DFT results

Compound  Space group  System  Theory  Remark  E_vac − E_CBM [eV]  experiment
GaAl2P2As  Imm2, No. 44  (0 1 0) surface, 7.9-Å-thick slab  DFT-PBE  -  4.20  -
NiWO4  P2/c  (001) surface, 9.8 Å film  DFT-HSE06  -  4.63  -
Ga2TeSe  -  2D sheet, +0.5% in-plane biaxial strain  WC  doubtful  4.39  -
α-molybdic oxide  -  2D sheet, 1 layer thick  vdW-DF2  -  7.05  MoO3 (Pnma): electron affinity 6.4 eV
YBe2N2Br  P-6m2, No. 187  (11-20) surface, 6.3-Å-thick slab  DFT-PBE  doubtful: the cells may differ in a second way, such as a distortion that only some of them made, so their differences needn't come from the stated change  2.62  -
SnSSe  C2/m  sheet, 2 layers  HSE06@PBE  -  5.07  -
GeSc2Te4  I-4m2  (100) surface, 11.7 Å film  DFT-PBEsol  -  4.40  -
WSTe  R3m, No. 160  2D sheet, 2 layers thick  PBE+D3(BJ)  doubtful  5.63  -
GaIn3S4  -  2D sheet  DFT-r2SCAN  doubtful  4.27  -
In4TeSeS2  -  2D sheet  HSE06@PBE  doubtful  4.38  -
potassium metaantimonate  R-3, No. 148  (11-20) surface, 10.8-Å-thick slab  DFT-PBE  -  3.99  -
Sb2SeTe2  R3m, No. 160  2D sheet, 1 layer thick  r2SCAN+D4  doubtful  4.09  -
GaInN2  R3m, No. 160  (11-20) surface, 8.5-Å-thick slab  vdW-DF-cx  -  4.58  -
Si  Ia-3  (001) surface, 13.3 Å film, hydrogen-capped  DFT-r2SCAN  -  4.10  -
Sb4As3Br3  C2/m, No. 12  2D sheet, 2 layers thick  r2SCAN+D3(BJ)  -  4.97  -
sodium yttrium sulfide  R-3m, No. 166  (11-20) surface, 9.8-Å-thick slab  DFT-PBE  -  2.84  -
tritantalum pentanitride  Cmcm, No. 63  (0 0 1) surface, 10.2-Å-thick slab  WC  -  3.48  -
Al2CTe  R3m, No. 160  (11-20) surface, 3.6-Å-thick slab  DFT (LDA)  -  3.82  -
GaInNAs  P3m1, No. 156  (11-20) surface, 7.4-Å-thick slab  PBE+D3  -  4.39  -
beta-gallia  -  (1 0 0) surface, 11.9-Å-thick slab  PW91  -  4.83  electron affinity 4 eV (single crystal, (100) face, photoemission spectroscopy)
InSbSe3  R3m, No. 160  2D sheet, 1 layer thick  PBE+D4  doubtful  4.52  -
silicon(IV) selenide  -  2D sheet  DFT-PBEsol  -  3.34  -
orthorhombic lanthanum lutetium oxide  -  (1 0 0) surface, 5.9-Å-thick slab  DFT-PBE  -  2.14  -
Al5As2Sb3  I-4m2, No. 119  (1 0 0) surface, 8.5-Å-thick slab  DFT-HSE06  -  3.99  -
SnGeSe4  P2/m  sheet, 2 layers  vdW-DF-cx  -  5.85  -
ZrAsBr  P3m1  sheet, 1 layer  DFT-r2SCAN  doubtful  3.49  -
Ca2SrF6  -  slab cut parallel to the (110) plane, approx. thickness: 10 Å, orientation: {111} (parent cubic basis)  DFT (LDA)  -  1.86  -
GaAlAs2  Cm  (010) surface, 8.0 Å film  DFT-r2SCAN  -  3.71  -
monoclinic gallium(II) telluride  C2/m, No. 12  2D sheet, 2 layers thick  DFT (LDA)  -  4.00  -
ZnMgSSe  P3m1, No. 156  (11-20) surface, 6.0-Å-thick slab  DFT-r2SCAN  -  3.07  -
SnSi3  Pmn21, No. 31  (1 0 0) surface, 8.1 Å thick hydrogen-passivated film  WC  -  3.55  -
ZnPbO2  P21/m, No. 11  (0 1 0) surface, 16.5-Å-thick slab  DFT-PBEsol  doubtful: the cells may differ in a second way, such as a distortion that only some of them made, so their differences needn't come from the stated change  3.10  -